* 3R graphite (carbon): PBE (remark: doubtful: so small a gap may close between the k-points) theoretical bandgap energy 0.03 eV; vs experiment: C (diamond, Fd-3m): band gap 5.47 eV
* B1 calcium sulfide, Bi_S, x_Bi = 6.25%: PBEsol a-axis lattice constant 5.690 Å, mean dopant–neighbour distance over the 6 closest atoms 2.997 Å, volume change per atom 3.057 %
* ZrO2 in P42/nmc, (100) surface, 5.4 Å film: PBE ionisation energy 4.93 eV
* delta-Ni2Al3 in P-3m1: PBE atomic volume 13.9 Å³/atom
* SrAuSi3 in I4mm, (100) face, slab thickness = 8.8 Å: PBEsol work function φ 3.77 eV
* Ti2CSn MAX phase, In_Sn, +1.6% biaxial strain in the (0001) plane (indexed on the ordered cell), 1 in 8: PBEsol substitution energy 0.20 eV
* C1b MnCoSb, Ni_Co, on 1 of 8 sublattice sites: MACE-MPA-0 (machine-learned potential) substitution energy -0.37 eV
* MgLiP in P-62m, (10-10) face, slab thickness = 22.7 Å: PBEsol ionisation energy 3.88 eV
* InGaSeTe in P-6m2, Ge substituting for Ga, under -0.5% of biaxial strain in the (0001) plane (on the ordered crystal's own axes), 1 in 8: PBE+D3(BJ) substitution energy 1.25 eV
* ordered Ge1.5Si1.5N4 in Pm, V_N (q = 0) (site 7 of 8), 28-atom host supercell, chemical potentials taken from the elemental phases: PBEsol (remark: doubtful) ΔEf 2.53 eV
* TaWSi4 in Cmmm, (010) face, slab thickness = 11.9 Å: r2SCAN+SOC near-Fermi-level density of states (DOS, window half-width ≈ 0.2 eV) 0.347 states/eV per atom
* ReFe3, (0001) surface slab, approximately 10 Å in thickness, {0001}-oriented in the parent hexagonal frame, osmium in place of the outermost iron: PBEsol (remark: doubtful) near-Fermi-level density of states (DOS, window half-width ≈ 0.2 eV) 1.007 states/eV per atom
* LiMgZnMn3O8 in R3m: MACE-MPA-0 (machine-learned potential) atomic volume 10.6 Å³/atom
* TiMo3CN3 in P3m1, F_C (next to 3 Mo and 3 Ti), x_F = 25%: r2SCAN mean dopant–neighbour distance over the 6 closest atoms 2.448 Å, volume change per atom 4.474 %
* B2 RhAl in Pm-3m, (110) surface, 6.4 Å film: LDA (remark: doubtful: it includes the strain energy of another functional's geometry) surface energy γ 2.37 J/m^2
* ordered In0.2Ga0.4Al0.4As in R3m, Ge_As (next to 4 Al), x_Ge = 20%: r2SCANh (remark: doubtful: the step to a band edge, which was taken from another method's bands, may not hold here) theoretical electronic gap between occupied and empty levels 0.000 eV
* GeBiSbTe4 in R3m: rev-vdW-DF2 atomic volume 31.9 Å³/atom
* tin dioxide (SnO2) in P3121, (0001) face, slab thickness = 12.8 Å: r2SCAN ionisation energy 7.58 eV; vs experiment: SnO2 (rutile, P42/mnm): ionisation energy 8.5 eV
* SrZn2Sb2 in P-3m1, (10-11) face, slab thickness = 13.8 Å: PBEsol mean nearest-neighbor separation 2.769 Å, z_max − z_min of the slab's atomic positions 13.67 Å, shortest interatomic contact 2.571 Å
* LiGa3 in Pm-3m, (111) face, slab thickness = 9.3 Å: PBE (remark: doubtful) near-Fermi-level density of states (DOS, window half-width ≈ 0.2 eV) 0.382 states/eV per atom
* LiVO2 in R-3m, (11-20) face, slab thickness = 5.5 Å: r2SCAN work function φ 3.37 eV
* DyGa2 in P6/mmm: PBE near-Fermi-level density of states (DOS, window half-width ≈ 0.2 eV) 3.651 states/eV per atom, ⟨vF⟩ 0.857 10⁵ m/s, DOS spin polarization near EF -87.13 %, highest spin magnetic moment among all atomic sites 4.610 μB; vs experiment: ordered moment 7.5 μB (for Dy, 4.2 K)
* SnSi5C6 in P3m1: PBEsol a-axis lattice constant 3.159 Å, unit-cell parameter c 15.58 Å
* BaCaLi2Zn2 in Amm2: WC (remark: doubtful: it includes the strain energy of another functional's geometry) E_f -0.09 eV per atom